Calculated properties

Cs2KCO3F (space group No. 5); HSE; calculated minimum direct band gap 5.36 eV
Ra3In2O5F2 (space group I4/mmm); HSE; calculated minimum direct band gap 3.75 eV
KSbS2 (space group C2/c); HSE; calculated minimum direct band gap 2.33 eV; calculated SOC-corrected band gap 2.23 eV [measured: band gap 1.67 eV (polycrystal, 300 K, database entry flagged as not calculated)]
MgSi7P10 (space group No. 1); HSE; calculated minimum direct band gap 1.95 eV
Lu2V2O7 (space group P-1); r²SCAN+U; calculated minimum direct band gap 0.79 eV
alpha-GeTe; HSE; calculated minimum direct band gap 1.08 eV
zinc-blende MgSe (space group F-43m); HSE; calculated minimum direct band gap 3.62 eV [measured: band gap 4.0 eV (zincblende)]
Zn4Sr9Li2O14 (space group No. 12); HSE; calculated minimum direct band gap 3.69 eV; mass density 4.82 g/cc; energy relative to competing phases 45 meV per atom
Co2Sr3O6 (space group No. 167); HSE; calculated minimum direct band gap 2.74 eV; mass density 5.73 g/cc; energy relative to competing phases -4 meV per atom
chalcopyrite ZnSiAs2 (space group No. 122); r²SCAN; calculated minimum direct band gap 1.43 eV [measured: smallest direct gap 2.13 eV (chalcopyrite, 300 K, A transition, pseudodirect material)]
InBiTe (space group No. 11); HSE; calculated minimum direct band gap 0.80 eV
V5CuO12 (space group No. 5); HSE; calculated minimum direct band gap 1.77 eV; mass density 3.48 g/cc; energy relative to competing phases 32 meV per atom
K2NiF4-type CoK2F4; HSE; calculated minimum direct band gap 5.09 eV; mass density 3.22 g/cc; energy relative to competing phases -4 meV per atom [measured: density 3.22 g/cm³]
Co2La2O3Se2 (space group No. 139); HSE; calculated minimum direct band gap 3.00 eV
Rb2K2OI2 (space group I4/mmm); HSE; calculated minimum direct band gap 2.44 eV
Al2MgTe2S2 (space group No. 166); HSE; calculated minimum direct band gap 3.64 eV; calculated SOC-corrected band gap 2.80 eV
chalcopyrite GaAgSe2; HSE; calculated minimum direct band gap 1.40 eV [measured: band gap 1.83 eV (direct)]
Mg5O10As2 (space group No. 2), nonmagnetic calculation; r²SCAN+U+rVV10; calculated minimum direct band gap 3.43 eV
KLiTiF6 (space group P312); HSE; calculated minimum direct band gap 7.35 eV
Cd3SiO5 (space group No. 129); HSE; calculated minimum direct band gap 2.52 eV
VMgNaO4 (space group No. 63); HSE; calculated minimum direct band gap 5.33 eV
low quartz (SiO2); HSE; calculated minimum direct band gap 8.15 eV [measured: SiO2 (P42/mnm): optical gap 8.75 eV (single crystal, 290 K, optical absorption threshold)]
BeAg2SiS4 (space group No. 7); HSE; calculated minimum direct band gap 3.58 eV
Bi4Pb7Se13 (space group No. 12); HSE; calculated minimum direct band gap 0.95 eV [measured: band gap 0.29 eV (monoclinic)]